Fe3(P2O7)2 (#14) by r2SCAN+U => atomic volume 11.7 Å³ per atom [observed: Fe3(P2O7)2 (Pnma): volume 13.26 Å³/atom (293 K, diffraction)]
AlHBr4 (C2/c) by r2SCAN+rVV10 => atomic volume 28.1 Å³ per atom
Au2BiSb3 (R-3) by r2SCAN+rVV10 => atomic volume 25.7 Å³ per atom
hexagonal NiSe (#194) by DFT (r2SCAN) => atomic volume 16.1 Å³ per atom [observed: volume 15.55 Å³/atom (diffraction)]
SrNiPdAs2 (P4/nmm) by DFT (r2SCAN) => atomic volume 18.8 Å³ per atom
Pd4Cu3 (#12) by DFT (r2SCAN) => atomic volume 13.8 Å³ per atom
Ti4RhPt3 (#6) by DFT (r2SCAN) => atomic volume 15.8 Å³ per atom
K3Sn(HF2)F6 (#15) by DFT (r2SCAN) => atomic volume 16.1 Å³ per atom [observed: volume 16.17 Å³/atom (diffraction)]
Pt12InSb3 (#42) by DFT (r2SCAN) => atomic volume 16.8 Å³ per atom
SrIn4Ga2 (#65) by DFT (r2SCAN) => atomic volume 25.5 Å³ per atom
NaMnIBr2 (#11) by r2SCAN+U+rVV10 => atomic volume 30.3 Å³ per atom
ZrBi2 (#140) by r2SCAN+rVV10 => atomic volume 26.3 Å³ per atom
Ca3Ni2Sn4 (#12) by DFT (r2SCAN) => atomic volume 23.8 Å³ per atom
V3Fe5 (#65) by DFT (r2SCAN) => atomic volume 12.3 Å³ per atom
Hf4Ni15Ga (#123) by DFT (r2SCAN) => atomic volume 12.3 Å³ per atom
CsCuScBr6 (#1) by r2SCAN+rVV10 => atomic volume 31.1 Å³ per atom